Computed values

compound & symmetry & case & measured & method & remark & result \\
\hline
ordered Hf0.5Ti0.5Se3 & - & ultrathin sheet & - & PBEsol & doubtful & electron work function 5.15 eV \\
lithium nickel arsenide (Li2NiAs2) & Cmcm, #63 & - & - & PBE & - & density ρ 4.390 g/cm³; average nearest-neighbour interatomic distance 2.527 Å; a-axis lattice constant 5.393 Å; b-axis length 12.72 Å; cell length c 4.906 Å; average distance from the Li site to its first coordination shell 3.075 Å \\
zinc indium selenide (ZnIn2Se4) & Aem2, #39 & +2.4% (001) biaxial strain & unstrained ZnIn2Se4 (phase not stated): band gap = 1.82 eV (single crystal, photoelectric measurements) & HSE06@PBE & - & computed Eg 1.69 eV \\
TeI & - & sheet & - & WC & - & EA 4.62 eV \\
PbZrO2Se & P4/mmm, #123 & under 5 GPa pressure & - & TPSS & - & computed Eg 0.97 eV \\
chalcopyrite CuInSe2 & I-42d & - & a = 5.782 Å (chalcopyrite), density = 5.77 g/cm³ (chalcopyrite) & r²SCAN & - & a-axis lattice constant 5.804 Å; cell length c 11.67 Å; density ρ 5.681 g/cm³; average nearest-neighbour interatomic distance 2.473 Å; minimum first-shell coordination distance d_min of Cu 2.423 Å; longest Cu bond length in the first coordination shell 2.423 Å \\
Ti5Nb2C3N4 & R3m & at 16 GPa & - & r²SCAN & - & average volume per atom 9.7 A^3/atom \\
MgHfNb2 & Pmm2 & at 8 GPa & - & MACE-MPA-0 (machine-learned potential) & doubtful: it relaxed to a cell whose proportions differ from the given one's by over 8% & average volume per atom 18.3 A^3/atom \\
intermetallic NiAgCu2 & P2/m, #10 & - & - & PET-OMat-S (machine-learned potential) & - & minimum optical phonon frequency ω_min at the Γ point (imaginary modes negative) 73.46 1/cm \\
iridium sulfide (IrS2) & Pnnm, #58 & - & IrS2 (Pnma): volume = 16.54 Å³/atom (diffraction) & revPBE & - & average volume per atom 17.1 A^3/atom \\
niobium titanium nitride (NbTiN2) & R3m, #160 & - & - & PBE & doubtful: it includes the strain energy of another functional's geometry & formation energy -1.12 eV per atom \\
hafnium tungsten carbide (Hf2W2C3) & R-3m, #166 & +0.5% axial strain in the [0001] direction & - & PBEsol & - & near-Fermi-level density of states (DOS, window half-width ≈ 0.2 eV) 0.470 states/eV per atom \\
CsSnI2Br perovskite & P4/mmm, #123 & - & - & r2SCAN+D3(BJ) & - & average volume per atom 44.7 A^3/atom \\
Sn2Si3Ge5 & C2 & -1% uniaxial strain along [100] & - & PBEsol & - & average volume per atom 23.7 A^3/atom \\
potassium bismuth sulfide (KBiS2) & Imma, #74 & - & KBiS2 (R-3m): optical gap = 1.55 eV (at room temperature, by diffuse reflectance, on a powder) & revPBE & - & computed Eg 0.00 eV \\
L10 PtMn & - & - & ordered moment = 4.3 μB (for Mn, neutron diffraction) & SCAN & doubtful: the run may have ended in a false, metastable or unconverged electronic or spin state & near-Fermi-level density of states (DOS, window half-width ≈ 0.4 eV) 0.368 states/eV per atom; maximum atom-resolved spin moment 3.900 μB \\
Cd5SSe2Te2 & R3m, #160 & -1.5% (0001) biaxial strain & - & PBE & - & strain perpendicular to the (0001) plane 1.226 % \\
6R-CaGe2 & - & - & - & HSE06 & - & computed Eg 0.00 eV \\
orthorhombic tridymite (SiO2) & C2221, #20 & uniaxial [100] strain of +2.4%, laterally clamped & - & Tersoff (force field) & - & energy relative to the unstrained structure 2.511 meV/atom; σ (uniaxial, tension positive) 2.136 GPa \\
manganese nitride (MnN) & Fm-3m, #225 & - & - & AM05 & not the ground state; doubtful: it includes the strain energy of another functional's geometry & E − EWZ -8.53 meV/atom \\
Co4SiGe3 & R3 & +2% biaxial strain in the (0001) plane & - & MACE-MPA-0 (machine-learned potential) & - & average volume per atom 12.3 A^3/atom \\
zirconium molybdenum oxide (ZrMo2O8) & C2/c, #15 & +1.5% (010) biaxial strain & - & HSE06@PBE & - & computed Eg 4.61 eV \\
WSeTe & P-3m1, #164 & ordered P-3m1 structure with 10% unlike-atom pairs & - & HSE06 & - & computed Eg 0.95 eV \\
ordered In0.75Ga0.25As & P3m1, #156 & - & - & PET-OMAD-S (machine-learned potential) & - & average volume per atom 26.9 A^3/atom \\